rev-vdW-DF2 predicts that SnGe3S2Se2 [Pm] has a hole effective mass m_h* harmonically averaged over directions of 0.554 m_0.
RPBE gives MgSiN2 [P3m1] (+1% biaxial strain in the (0001) plane) (remark: doubtful) a static dielectric constant ε_0 of 10.2. In experiments on unstrained MgSiN2 (Pna21), the static permittivity is 10 (powder).